Relaxed structures from a DFT study of interstitial Au in BP (F-43m)

They can include metastable forms and reference structures, such as a clean host or a free molecule. Learned potentials proposed many of the starting structures, and made any amorphous part.

A periodic cell (AuB27P27, charge +3), relaxed in r2SCAN with forces of up to 0.40 eV/Å left:
55
Lattice="-6.8043 0 6.8043 0 6.8043 6.8043 -6.8043 6.8043 0" pbc="T T T"
B -2.205 2.201 0.051
B -4.574 4.576 0.074
B -2.209 0.039 2.186
B -0.048 2.198 2.181
B -6.762 4.556 2.222
B -4.563 6.759 2.219
B -4.527 2.264 2.279
B -2.263 4.528 2.279
P -3.398 3.398 3.406
P -5.66 5.655 3.398
P -7.937 7.932 3.402
B -4.807 8.747 4.349
B -8.774 4.783 4.377
B -4.528 0.027 4.539
B -6.785 2.271 4.534
B -4.531 4.528 4.534
B -0.029 4.526 4.54
B -6.8 6.795 4.512
B -2.274 6.785 4.536
B -9.069 9.068 4.53
P -5.662 3.399 5.664
P -3.402 5.658 5.664
P -10.199 7.945 5.667
P -5.701 7.9 5.748
P -7.947 10.198 5.668
P -7.898 5.702 5.75
B -4.54 2.257 6.78
B -6.784 4.518 6.811
B -2.258 4.538 6.782
B -9.085 6.815 6.814
B -4.517 6.786 6.808
B -6.814 9.088 6.813
P -5.681 5.686 7.936
P -12.472 7.912 7.893
P -7.934 7.936 7.943
P -10.2 10.197 7.867
P -7.915 12.468 7.897
P -7.924 3.409 7.953
P -10.19 5.678 7.968
P -3.405 7.927 7.954
P -5.674 10.19 7.965
B -4.549 4.548 8.959
B -9.071 9.069 9.047
B -6.806 6.805 9.079
P -12.675 10.156 10.148
P -7.939 5.671 10.21
P -10.22 7.811 10.154
P -5.67 7.938 10.208
P -7.818 10.216 10.157
P -10.158 12.664 10.156
Au -10.428 10.402 10.786
P -7.936 7.935 12.442
P -12.456 12.455 12.447
P -10.159 10.223 12.91
B -6.794 6.79 13.557

A periodic cell (AuB27P27, charge +1), relaxed in r2SCAN with forces of up to 0.38 eV/Å left:
55
Lattice="-6.8043 0 6.8043 0 6.8043 6.8043 -6.8043 6.8043 0" pbc="T T T"
B -0.037 0.071 0.091
B -2.18 2.181 0.07
B -4.181 4.289 0.333
B -4.49 2.228 2.305
B -6.753 4.535 2.271
B -9.057 6.759 2.304
B -6.818 9.03 2.26
P -3.38 3.398 3.4
P -5.636 5.668 3.4
P -7.928 7.914 3.413
B -0.213 4.59 4.412
B -4.524 0.086 4.502
B -6.777 2.272 4.538
B -9 4.525 4.541
B -4.511 4.53 4.54
B -6.776 6.788 4.537
B -4.461 8.973 4.517
B -9.073 9.053 4.536
P -5.648 3.402 5.664
P -7.901 5.668 5.665
P -3.381 5.669 5.658
P -10.197 7.942 5.664
P -5.635 7.89 5.661
P -7.997 10.203 5.653
B -6.779 4.527 6.807
B -9.044 6.811 6.784
B -4.504 6.786 6.812
B -11.324 9.077 6.809
B -6.762 9.076 6.794
B -9.062 11.348 6.809
P -7.91 3.396 7.946
P -5.65 5.669 7.922
P -12.452 7.947 7.947
P -7.91 7.952 7.906
P -10.182 10.21 7.924
P -7.915 12.458 7.946
P -10.148 5.709 7.954
P -3.372 7.895 7.961
P -5.597 10.153 8.035
B -4.514 4.533 9.044
B -6.783 6.818 9.047
B -9.069 4.539 9.06
B -11.322 6.804 9.073
B -9.038 9.08 9.057
P -7.989 5.71 10.115
P -12.467 10.165 10.061
P -10.16 7.923 10.167
P -5.644 7.961 10.173
P -7.896 10.207 10.183
P -10.21 12.448 10.235
B -9.064 6.806 11.331
P -12.795 12.93 12.245
Au -12.076 10.896 12.268
P -7.921 7.939 12.47
P -9.95 10.091 12.509

A periodic cell (AuB27P27, charge -1), relaxed in r2SCAN with forces of up to 0.37 eV/Å left:
55
Lattice="-6.8043 0 6.8043 0 6.8043 6.8043 -6.8043 6.8043 0" pbc="T T T"
B -2.24 2.233 0.034
B -2.249 0.13 2.209
B -4.551 2.297 2.283
B -2.268 4.509 2.283
B -4.543 6.767 2.288
B -6.831 9.01 2.292
P -3.409 3.395 3.411
P -5.688 5.642 3.417
P -7.956 7.912 3.422
B -6.813 11.308 4.541
B -4.603 0.087 4.582
B -6.792 2.233 4.566
B -4.547 4.514 4.562
B -6.829 6.762 4.561
B -2.274 6.776 4.561
B -4.545 9.031 4.564
B -9.082 9.058 4.553
B -8.684 4.186 4.938
P -5.67 3.381 5.698
P -3.417 5.652 5.681
P -10.21 7.906 5.665
P -5.692 7.904 5.667
P -7.951 10.19 5.683
P -7.874 5.613 5.755
B -9.075 6.763 6.81
B -4.545 6.8 6.806
B -11.336 9.013 6.799
B -6.818 9.046 6.823
B -9.099 11.315 6.829
B -4.536 11.31 6.814
B -6.81 13.551 6.818
B -6.765 4.534 6.876
P -7.923 3.376 7.947
P -10.211 5.638 7.944
P -12.484 7.892 7.942
P -7.961 7.905 7.944
P -3.387 7.998 7.88
P -10.235 10.142 7.918
P -5.693 10.209 7.942
P -5.673 5.66 7.959
P -7.977 12.46 7.965
B -4.684 4.385 8.965
B -6.836 6.792 9.099
B -9.078 9.039 9.097
B -6.834 11.317 9.105
P -4.003 6.502 9.591
P -7.951 5.648 10.213
P -10.216 7.905 10.221
P -5.733 7.986 10.243
P -12.526 10.13 10.197
P -7.888 10.122 10.245
Au -10.069 11.574 10.506
P -7.935 7.903 12.489
P -12.466 12.45 12.456
P -10.173 10.115 12.562

A periodic cell (AuB27P27, net moment 1 μB), relaxed in r2SCAN with forces of up to 0.41 eV/Å left:
55
Lattice="-6.8043 0 6.8043 0 6.8043 6.8043 -6.8043 6.8043 0" pbc="T T T"
B -2.245 2.255 0.021
B -2.242 0.129 2.209
B -4.557 2.297 2.278
B -2.276 4.516 2.281
B -4.55 6.772 2.282
B -6.829 9.022 2.287
P -3.413 3.397 3.41
P -5.686 5.642 3.412
P -7.951 7.924 3.42
B -6.827 6.763 4.548
B -6.815 11.318 4.539
B -4.627 0.114 4.59
B -6.805 2.248 4.577
B -4.548 4.518 4.558
B -2.278 6.778 4.556
B -4.563 9.018 4.555
B -9.085 9.063 4.552
B -8.604 4.098 5.009
P -5.669 3.387 5.697
P -3.417 5.653 5.679
P -10.215 7.92 5.67
P -5.699 7.899 5.672
P -7.952 10.195 5.678
P -7.87 5.63 5.754
B -9.088 6.761 6.806
B -4.544 6.796 6.81
B -11.345 9.022 6.803
B -6.824 9.049 6.814
B -9.097 11.319 6.823
B -4.552 11.327 6.816
B -6.819 13.566 6.818
B -6.767 4.527 6.877
P -10.218 5.643 7.944
P -12.489 7.9 7.942
P -7.958 7.9 7.931
P -3.399 7.995 7.889
P -10.228 10.143 7.909
P -5.701 10.208 7.933
P -7.931 3.385 7.954
P -5.673 5.663 7.962
P -7.976 12.464 7.957
B -4.658 4.399 8.972
B -6.834 6.794 9.096
B -9.081 9.024 9.08
B -6.827 11.325 9.092
P -3.953 6.442 9.669
P -7.954 5.651 10.211
P -10.219 7.901 10.215
P -5.738 7.995 10.231
P -12.527 10.139 10.2
P -7.878 10.111 10.201
Au -9.99 11.487 10.526
P -7.946 7.908 12.485
P -12.481 12.463 12.458
P -10.229 10.117 12.559

A periodic cell (AuB27P27, charge +2, net moment 1 μB), relaxed in r2SCAN with forces of up to 0.31 eV/Å left:
55
Lattice="-6.8043 0 6.8043 0 6.8043 6.8043 -6.8043 6.8043 0" pbc="T T T"
B -2.209 2.2 0.052
B -4.556 4.574 0.069
B -2.229 0.022 2.212
B -0.051 2.193 2.188
B -6.77 4.539 2.238
B -4.56 6.754 2.222
B -4.526 2.264 2.271
B -2.266 4.528 2.275
P -3.397 3.395 3.398
P -5.662 5.652 3.393
P -7.942 7.925 3.391
B -4.838 8.709 4.302
B -4.533 0.023 4.54
B -6.781 2.261 4.543
B -4.528 4.528 4.533
B -0.037 4.532 4.546
B -8.833 4.686 4.513
B -6.793 6.801 4.521
B -2.274 6.783 4.543
B -9.069 9.067 4.53
P -5.66 3.402 5.662
P -7.873 5.732 5.722
P -3.404 5.658 5.665
P -10.199 7.943 5.662
P -5.699 7.903 5.722
P -7.949 10.199 5.667
B -4.536 2.259 6.785
B -6.787 4.53 6.809
B -2.261 4.536 6.79
B -9.073 6.821 6.816
B -4.52 6.795 6.808
B -6.807 9.088 6.81
P -7.921 3.397 7.943
P -5.687 5.697 7.918
P -12.47 7.912 7.893
P -7.929 7.943 7.937
P -3.397 7.934 7.937
P -10.205 10.201 7.875
P -5.658 10.199 7.939
P -7.922 12.461 7.91
P -10.197 5.686 7.955
B -4.566 4.569 8.968
B -6.805 6.81 9.082
B -9.069 9.065 9.061
P -10.216 7.799 10.146
P -12.697 10.179 10.123
P -7.944 5.673 10.202
P -5.666 7.943 10.202
P -7.831 10.206 10.179
P -10.186 12.634 10.155
Au -10.496 10.344 10.779
P -7.932 7.93 12.448
P -12.454 12.454 12.449
P -9.956 10.407 12.881
B -6.795 6.781 13.572

A periodic cell (AuB27P27, charge +2, net moment 1 μB), relaxed in r2SCAN with forces of up to 0.31 eV/Å left:
55
Lattice="-6.8043 0 6.8043 0 6.8043 6.8043 -6.8043 6.8043 0" pbc="T T T"
B -2.266 0.023 2.269
B -2.294 4.485 2.303
B -4.522 6.757 2.322
B -6.797 9.067 2.296
P -3.433 3.364 3.438
P -5.68 5.671 3.399
P -7.929 7.932 3.416
B -0.027 4.504 4.52
B -4.552 4.575 4.521
B -2.293 6.792 4.543
B -4.54 9.066 4.55
B -6.802 6.797 4.555
B -9.009 9.087 4.559
Au -5.155 1.517 5.381
P -5.862 3.652 5.551
P -7.932 5.647 5.676
P -3.422 5.673 5.671
P -5.673 7.934 5.674
P -7.919 10.228 5.688
P -9.849 8.023 5.938
B -2.267 4.562 6.8
B -13.603 6.812 6.811
B -4.548 6.802 6.811
B -6.805 9.065 6.809
B -2.286 9.076 6.817
B -4.532 11.325 6.8
B -6.853 4.547 6.865
B -9.006 6.676 6.875
B -11.077 8.933 7.157
P -5.68 5.657 7.932
P -3.408 7.935 7.926
P -5.677 10.213 7.925
P -7.939 12.497 7.934
P -7.95 3.372 7.962
P -10.216 5.627 7.97
P -7.942 7.94 7.952
P -10.174 10.297 8
P -12.44 7.893 8.064
B -6.89 6.729 9.022
B -4.543 9.065 9.031
B -4.552 4.55 9.09
B -9.094 9.072 9.079
B -6.81 11.35 9.059
P -5.754 7.901 9.985
P -7.999 10.243 10.149
P -7.976 5.643 10.217
P -10.215 7.932 10.22
P -12.47 10.2 10.218
P -10.18 12.469 10.186
B -4.725 6.566 11.104
B -6.985 9.134 11.273
B -9.088 11.341 11.349
P -8.009 7.942 12.475
P -10.212 10.199 12.473
P -12.51 12.389 12.469

A periodic cell (AuB27P27, net moment 1 μB), relaxed in r2SCAN with forces of up to 0.38 eV/Å left:
55
Lattice="-6.8043 0 6.8043 0 6.8043 6.8043 -6.8043 6.8043 0" pbc="T T T"
B -4.545 6.766 2.278
B -2.467 4.74 2.411
Au -1.38 2.955 2.476
B -6.462 8.706 2.524
P -5.668 5.633 3.428
P -3.524 3.422 3.479
P -7.852 7.712 3.5
B -4.575 4.536 4.618
B -6.745 6.717 4.636
B -2.28 6.798 4.592
B -9.076 9.02 4.607
B -4.531 9.023 4.589
B -6.816 11.29 4.558
P -5.672 3.367 5.689
P -7.926 5.655 5.677
P -3.405 5.651 5.72
P -10.216 7.894 5.688
P -5.652 7.897 5.721
P -7.943 10.163 5.712
B -6.718 4.573 6.746
B -2.326 9.025 6.728
B -9.077 6.785 6.828
B -11.34 9.034 6.822
B -6.806 9.033 6.841
B -9.075 11.301 6.842
B -4.559 11.3 6.827
B -6.815 13.577 6.828
B -4.525 6.774 6.885
P -8.318 3.856 7.333
P -10.255 5.678 7.938
P -12.439 7.867 7.921
P -5.672 5.63 7.978
P -7.95 7.909 7.958
P -3.383 7.921 7.984
P -10.21 10.161 7.958
P -5.685 10.171 7.958
P -7.937 12.43 7.957
B -6.821 6.774 9.102
B -9.078 9.036 9.107
B -4.567 9.047 9.11
B -11.349 11.278 9.104
B -6.809 11.303 9.108
B -9.063 13.531 9.115
P -10.218 7.903 10.227
P -5.685 7.9 10.225
P -7.946 10.171 10.226
P -10.22 12.42 10.221
P -7.966 5.698 10.261
P -12.411 10.122 10.264
B -6.811 9.042 11.366
B -9.078 11.303 11.363
B -11.35 13.565 11.361
P -7.949 7.917 12.493
P -10.25 10.157 12.459
P -12.492 12.435 12.487

A periodic cell (AuB27P27, charge -1), relaxed in r2SCAN with forces of up to 0.44 eV/Å left:
55
Lattice="-6.8043 0 6.8043 0 6.8043 6.8043 -6.8043 6.8043 0" pbc="T T T"
B -2.253 2.263 0.035
B -4.523 4.527 0.04
B -6.788 6.803 0.082
B -4.527 2.264 2.304
B -6.807 4.507 2.305
B -2.256 4.532 2.306
B -9.077 6.802 2.304
B -4.503 6.782 2.317
B -6.811 9.083 2.309
P -3.397 3.403 3.419
P -5.669 5.657 3.409
P -7.935 7.935 3.42
B -4.531 4.539 4.55
B -6.788 2.25 4.587
B -9.061 4.52 4.559
B -11.332 6.83 4.6
B -6.795 6.796 4.562
B -2.203 6.759 4.617
B -9.069 9.073 4.561
B -4.512 9.058 4.582
B -6.837 11.351 4.627
P -5.707 3.381 5.643
P -7.936 5.664 5.69
P -3.366 5.709 5.655
P -10.204 7.948 5.692
P -5.66 7.935 5.691
P -7.937 10.203 5.697
B -4.59 2.239 6.709
B -2.179 4.612 6.728
B -6.806 4.527 6.832
B -9.06 6.812 6.837
B -4.519 6.823 6.829
B -6.798 9.061 6.834
P -3.85 3.948 7.18
P -5.674 5.689 7.948
P -7.933 3.401 7.958
P -10.191 5.665 7.961
P -7.89 7.899 7.957
P -3.393 7.941 7.959
P -12.443 7.952 7.981
P -5.664 10.196 7.964
P -7.94 12.459 7.975
B -6.78 6.78 9.074
Au -10.42 9.87 9.1
B -4.768 4.787 9.31
B -8.752 8.776 9.314
P -7.916 5.661 10.236
P -5.665 7.929 10.228
P -10.091 7.805 10.293
P -7.871 10.139 10.264
P -12.558 10.262 10.294
P -10.226 12.527 10.276
P -7.909 7.925 12.514
P -10.192 10.198 12.505
P -12.469 12.482 12.525

A periodic cell (AuB27P27, charge -1), relaxed in r2SCAN with forces of up to 0.42 eV/Å left:
55
Lattice="-6.8043 0 6.8043 0 6.8043 6.8043 -6.8043 6.8043 0" pbc="T T T"
B -6.807 6.775 0.038
B -4.559 2.243 2.315
Au -1.369 3.01 2.296
B -6.804 4.496 2.312
B -9.053 6.743 2.321
B -4.527 6.745 2.274
B -2.504 4.745 2.498
B -6.494 8.739 2.517
P -5.66 5.626 3.437
P -3.495 3.42 3.493
P -7.835 7.764 3.495
B -4.58 4.51 4.629
B -6.749 6.721 4.624
B -2.272 6.792 4.604
B -9.06 9.02 4.586
B -4.533 9.019 4.591
B -6.806 11.288 4.562
P -5.681 3.363 5.703
P -3.41 5.641 5.724
P -7.917 5.673 5.659
P -10.208 7.899 5.696
P -5.652 7.888 5.714
P -7.937 10.161 5.705
B -6.727 4.578 6.736
B -2.335 9.009 6.717
B -9.069 6.787 6.835
B -11.346 9.025 6.838
B -6.802 9.03 6.843
B -9.072 11.295 6.847
B -4.553 11.295 6.837
B -4.532 6.765 6.891
P -8.4 3.921 7.19
P -5.684 5.619 7.982
P -10.226 5.654 7.952
P -12.44 7.864 7.96
P -7.943 7.906 7.963
P -3.387 7.916 7.987
P -10.212 10.16 7.967
P -5.68 10.169 7.963
P -7.935 12.43 7.967
B -6.822 6.766 9.113
B -9.078 9.031 9.114
B -11.354 11.275 9.115
P -10.215 7.892 10.234
P -5.681 7.899 10.229
P -7.948 10.171 10.228
P -10.217 12.424 10.218
P -7.969 5.684 10.277
P -12.421 10.105 10.269
B -6.814 9.039 11.37
B -9.081 11.306 11.359
B -11.344 13.565 11.371
P -7.948 7.913 12.501
P -10.257 10.148 12.454
P -12.486 12.433 12.499

A periodic cell (AuB27P27, charge +1), relaxed in r2SCAN with forces of up to 0.44 eV/Å left:
55
Lattice="-6.8043 0 6.8043 0 6.8043 6.8043 -6.8043 6.8043 0" pbc="T T T"
B -4.509 4.488 0.056
B -4.522 2.367 2.208
B -2.321 4.537 2.221
B -2.291 0.043 2.272
P -3.428 3.444 3.377
P -5.704 5.71 3.379
P -7.966 7.981 3.387
B -2.293 2.324 4.514
B -6.883 2.379 4.533
B -9.069 4.531 4.545
B -4.566 4.581 4.514
B -6.835 6.841 4.519
B -4.562 9.093 4.529
B -6.842 11.294 4.558
B -11.008 6.594 4.867
P -5.708 3.45 5.634
P -7.969 5.709 5.644
P -3.44 5.718 5.644
P -5.711 7.978 5.646
P -10.2 8.034 5.681
P -7.986 10.252 5.662
B -6.824 0.043 6.825
B -4.587 2.319 6.787
B -6.847 4.556 6.764
B -2.31 4.591 6.792
B -9.126 6.843 6.775
B -4.569 6.848 6.773
B -6.847 9.122 6.775
B -2.281 9.069 6.792
P -5.721 5.707 7.827
P -8.06 8.025 7.835
P -7.964 3.423 7.907
P -10.233 5.7 7.923
P -12.5 7.983 7.928
P -3.437 7.959 7.925
P -5.697 10.243 7.911
P -10.254 10.258 7.906
P -7.979 12.521 7.924
B -6.994 6.892 8.838
B -6.839 2.293 9.056
B -4.57 4.568 9.062
B -11.372 6.836 9.059
B -9.13 9.129 9.052
B -6.835 11.385 9.057
P -5.959 8.39 9.897
P -8.109 5.696 10.14
P -10.249 7.983 10.176
P -12.504 10.192 10.187
P -7.992 10.268 10.182
P -10.12 12.455 10.218
Au -5.815 6.316 10.489
B -9.127 6.851 11.321
P -7.947 7.956 12.436
P -10.218 10.205 12.461
P -12.429 12.435 12.681

A periodic cell (AuB27P27, net moment 1 μB), relaxed in r2SCAN with forces of up to 0.36 eV/Å left:
55
Lattice="-6.8043 0 6.8043 0 6.8043 6.8043 -6.8043 6.8043 0" pbc="T T T"
B -4.53 4.531 0.02
B -6.792 6.785 0.02
B -4.554 2.282 2.303
B -6.784 4.535 2.313
B -9.08 6.799 2.285
B -4.522 6.792 2.281
B -6.797 9.058 2.283
P -3.411 3.351 3.358
P -5.649 5.663 3.414
P -7.929 7.919 3.409
B -4.544 4.465 4.447
B -9.071 9.046 4.542
B -6.795 2.271 4.585
B -9.07 4.533 4.557
B -11.335 6.806 4.557
B -6.791 6.795 4.561
B -4.524 9.053 4.565
P -2.795 5.158 4.944
P -5.649 3.407 5.69
P -7.936 5.667 5.679
P -10.197 7.93 5.678
P -5.734 8.003 5.667
P -7.917 10.188 5.664
Au -3.82 5.675 6.718
B -6.821 4.531 6.824
B -9.064 6.803 6.823
B -11.323 9.062 6.829
B -6.826 9.103 6.805
B -2.281 9.056 6.818
B -8.919 11.197 6.93
B -4.948 7.248 7.152
P -7.936 3.376 7.93
P -10.195 5.663 7.939
P -12.464 7.926 7.945
P -7.942 7.952 7.945
P -5.674 10.21 7.948
P -5.788 5.689 8.032
P -3.43 8.011 7.998
P -10.174 10.15 7.993
P -7.896 12.457 7.983
B -9.057 4.524 9.061
B -6.816 6.856 9.11
B -9.061 9.047 9.125
B -11.345 11.324 9.12
P -7.869 5.685 10.156
P -10.194 7.919 10.218
P -5.667 7.95 10.228
P -12.462 10.18 10.228
P -7.927 10.2 10.236
P -10.208 12.47 10.227
B -8.959 6.855 11.248
B -13.572 11.337 11.352
P -7.93 7.924 12.495
P -10.203 10.2 12.486
P -12.457 12.468 12.481

A periodic cell (AuB27P27, net moment 1 μB), relaxed in r2SCAN with forces of up to 0.36 eV/Å left:
55
Lattice="-6.8043 0 6.8043 0 6.8043 6.8043 -6.8043 6.8043 0" pbc="T T T"
B -2.262 2.273 0.011
B -4.52 2.274 2.263
B -2.261 4.529 2.28
B -6.798 4.565 2.291
B -9.066 6.818 2.286
B -4.534 6.798 2.282
B -6.794 9.072 2.284
P -3.391 3.395 3.407
P -5.663 5.67 3.414
P -7.923 7.937 3.409
B -4.524 0.046 4.547
B -6.804 6.792 4.546
B -9.045 9.077 4.548
B -6.803 2.264 4.559
B -4.525 4.531 4.551
B -9.107 4.57 4.584
B -4.541 9.049 4.566
P -7.945 5.627 5.646
P -7.9 10.269 5.588
P -5.65 3.385 5.677
P -3.391 5.676 5.671
P -10.169 7.943 5.697
P -5.646 7.912 5.662
B -6.542 9.287 6.554
B -6.793 4.508 6.818
B -11.294 4.591 6.799
B -9.114 6.677 6.77
B -13.598 6.816 6.817
B -4.516 6.796 6.825
B -11.323 9.07 6.834
B -9.061 11.358 6.817
P -7.499 7.246 7.499
P -7.93 3.394 7.945
P -12.464 7.939 7.948
P -3.388 7.938 7.937
P -5.557 10.276 7.899
P -7.931 12.499 7.948
P -5.624 5.62 7.957
P -10.202 5.669 7.953
P -10.277 10.264 7.971
Au -7.887 9.239 8.15
B -4.549 4.555 9.105
B -6.736 6.686 9.13
B -9.428 9.334 9.442
P -7.932 5.673 10.202
P -5.678 7.946 10.185
P -12.468 10.204 10.217
P -10.208 12.497 10.215
P -10.255 7.916 10.261
P -7.983 10.261 10.345
B -6.791 4.586 11.31
B -9.061 6.807 11.35
P -7.934 7.939 12.483
P -10.21 10.206 12.477
P -12.458 12.506 12.467

A periodic cell (AuB27P27, charge -1), relaxed in r2SCAN with forces of up to 0.58 eV/Å left:
55
Lattice="-6.8043 0 6.8043 0 6.8043 6.8043 -6.8043 6.8043 0" pbc="T T T"
B -0.032 2.277 2.281
B -2.284 4.553 2.271
B -4.558 6.807 2.267
P -3.409 3.404 3.385
P -5.683 5.668 3.395
P -7.961 7.926 3.372
B -2.266 2.266 4.503
B -4.545 4.528 4.537
B -6.821 6.804 4.537
B -2.309 6.814 4.541
B -4.571 9.083 4.55
B -4.555 0.045 4.57
P -10.226 7.919 5.631
P -7.861 10.244 5.576
P -5.692 3.397 5.656
P -7.957 5.658 5.659
P -3.406 5.653 5.669
P -5.663 7.927 5.666
B -4.602 2.17 6.706
B -2.15 4.575 6.696
B -6.811 4.545 6.819
B -11.359 4.556 6.803
B -9.082 6.789 6.804
B -4.55 6.787 6.821
B -0.04 6.806 6.817
B -6.769 9.078 6.796
B -2.293 9.087 6.808
P -9.425 9.611 7.161
P -7.956 3.412 7.938
P -10.22 5.679 7.925
P -12.515 7.921 7.925
P -7.912 7.924 7.939
P -3.42 7.939 7.933
P -5.671 10.216 7.925
P -7.959 12.467 7.931
P -5.741 5.74 7.962
Au -10.914 10.217 8.497
B -2.304 6.791 9.074
B -6.839 6.853 9.063
B -9.016 9.018 9.101
B -4.552 9.079 9.076
B -6.815 11.342 9.069
B -4.892 4.943 9.423
P -7.964 5.704 10.197
P -10.225 7.948 10.198
P -5.693 7.959 10.207
P -7.963 10.214 10.187
P -12.574 10.264 10.285
P -10.264 12.555 10.261
B -6.843 9.095 11.338
B -9.108 11.352 11.326
B -6.831 4.599 11.355
P -7.969 7.948 12.468
P -10.232 10.219 12.466
P -12.494 12.508 12.467

A periodic cell (AuB27P27, charge -1), relaxed in r2SCAN with forces of up to 0.40 eV/Å left:
55
Lattice="-6.8043 0 6.8043 0 6.8043 6.8043 -6.8043 6.8043 0" pbc="T T T"
B -4.563 4.562 0.011
B -6.581 6.561 0.24
B -2.592 2.567 0.252
B -2.281 0.019 2.301
B -4.554 2.288 2.327
B -6.815 4.515 2.341
B -6.832 9.091 2.325
B -2.337 4.585 2.359
B -4.508 6.797 2.366
P -7.955 7.951 3.443
P -3.433 3.418 3.45
P -5.676 5.665 3.461
B -2.361 6.729 4.471
B -9.086 4.531 4.579
B -4.554 4.54 4.627
B -11.339 6.816 4.574
B -6.819 6.815 4.583
B -9.09 9.081 4.582
B -4.547 9.086 4.576
B -6.824 11.326 4.572
P -5.702 3.392 5.722
P -7.957 5.68 5.703
P -3.405 5.688 5.718
P -10.214 7.943 5.7
P -5.681 7.95 5.704
P -7.948 10.206 5.7
Au -7.722 1.485 6.84
B -9.07 11.347 6.849
B -6.839 4.564 6.862
B -9.088 6.811 6.852
B -4.537 6.838 6.853
B -11.334 9.066 6.856
B -6.814 9.08 6.85
P -8.057 3.541 8.035
P -10.233 5.681 7.978
P -5.676 5.688 7.955
P -12.395 7.887 8.034
P -7.946 7.942 7.964
P -3.47 8.006 8.006
P -10.211 10.215 7.965
P -5.678 10.219 7.971
P -7.922 12.426 8.016
B -6.812 6.806 9.097
B -9.08 9.074 9.107
B -11.353 11.351 9.107
P -7.976 5.634 10.199
P -10.212 7.944 10.244
P -5.634 7.963 10.19
P -12.489 10.213 10.238
P -7.944 10.199 10.237
P -10.21 12.482 10.235
B -6.753 9.103 11.256
P -7.493 7.389 11.729
P -10.257 10.248 12.502
P -12.471 12.46 12.494

A periodic cell (AuB64P64, charge +1), relaxed in r2SCAN with forces of up to 0.12 eV/Å left:
129
Lattice="-9.0723 0 9.0723 0 9.0723 9.0723 -9.0723 9.0723 0" pbc="T T T"
B -2.271 2.266 0.007
B -0.08 0.097 0.067
B -4.431 4.411 0.068
B -6.466 6.561 0.347
B -6.78 4.467 2.332
B -2.259 4.52 2.274
B -9.055 6.804 2.277
B -4.519 6.795 2.287
B -6.809 9.081 2.278
B -9.075 11.336 2.272
P -3.402 3.387 3.406
P -5.661 5.657 3.418
P -7.931 7.937 3.408
P -10.207 10.195 3.403
B -4.532 4.526 4.541
B -0.055 4.48 4.488
B -11.331 6.8 4.529
B -6.802 6.798 4.538
B -9.07 9.065 4.535
B -4.543 9.069 4.527
B -11.351 11.317 4.536
B -6.805 11.335 4.532
P -5.673 3.398 5.667
P -7.938 5.665 5.668
P -3.411 5.669 5.659
P -10.202 7.933 5.668
P -5.671 7.934 5.666
P -12.484 10.19 5.675
P -7.936 10.196 5.665
P -10.226 12.449 5.669
B -6.808 0.108 6.739
B -0.237 6.843 6.661
B -9.078 2.28 6.796
B -4.54 2.264 6.801
B -11.335 4.528 6.805
B -6.805 4.533 6.801
B -2.299 4.513 6.789
B -13.554 6.801 6.813
B -9.072 6.798 6.801
B -4.541 6.8 6.799
B -11.334 9.069 6.802
B -6.805 9.064 6.801
B -2.294 9.086 6.791
B -9.083 11.314 6.795
B -4.529 11.327 6.803
B -6.785 13.491 6.765
P -7.94 3.403 7.935
P -10.203 5.664 7.937
P -5.673 5.666 7.934
P -12.452 7.943 7.941
P -7.939 7.931 7.935
P -3.413 7.939 7.928
P -14.746 10.219 7.934
P -10.209 10.196 7.936
P -5.667 10.193 7.933
P -7.943 12.414 7.933
P -12.488 12.464 7.933
P -10.29 14.735 7.924
B -6.809 2.272 9.072
B -9.072 4.532 9.07
B -4.54 4.534 9.068
B -11.334 6.793 9.074
B -6.805 6.799 9.068
B -2.291 6.81 9.074
B -13.604 9.075 9.058
B -9.074 9.064 9.068
B -4.537 9.065 9.07
B -11.34 11.341 9.062
B -6.796 11.313 9.076
B -9.062 13.6 9.07
P -10.202 3.396 10.206
P -12.447 5.651 10.229
P -7.94 5.666 10.202
P -10.208 7.932 10.203
P -5.671 7.932 10.201
P -17.011 10.224 10.224
P -12.475 10.211 10.195
P -7.94 10.195 10.203
P -3.397 10.189 10.207
P -5.658 12.423 10.232
P -14.745 12.474 10.202
P -10.21 12.473 10.2
P -12.481 14.741 10.204
P -10.207 16.999 10.208
P -14.69 7.98 10.261
P -7.893 14.673 10.332
B -6.808 4.532 11.335
B -9.076 6.797 11.333
B -4.535 6.801 11.334
B -11.349 9.07 11.326
B -6.804 9.068 11.332
B -13.61 11.342 11.333
B -9.071 11.341 11.328
B -11.338 13.612 11.332
B -11.341 18.128 11.347
B -4.527 11.302 11.358
P -10.214 10.214 12.449
P -10.223 5.664 12.459
P -12.487 7.935 12.459
P -7.944 7.943 12.452
P -14.744 10.21 12.471
P -5.674 10.185 12.484
P -17.014 12.459 12.461
P -12.471 12.474 12.463
P -7.938 12.451 12.486
P -14.736 14.739 12.456
P -10.201 14.739 12.47
P -12.478 16.998 12.478
B -11.382 6.804 13.563
B -6.803 6.805 13.566
B -9.078 9.089 13.574
B -11.343 11.341 13.598
B -6.802 11.352 13.587
B -13.599 13.613 13.596
B -9.069 13.605 13.605
B -13.618 18.12 13.622
P -10.3 7.981 14.64
P -17.043 14.691 14.572
P -12.485 10.208 14.729
P -7.941 10.26 14.685
P -14.708 12.45 14.718
P -10.209 12.476 14.734
P -12.454 14.736 14.73
P -14.765 16.992 14.762
Au -16.615 15.392 16.802
P -17.328 17.447 16.778
P -10.248 10.245 17.012
P -12.439 12.43 17.011
P -14.473 14.648 17.101
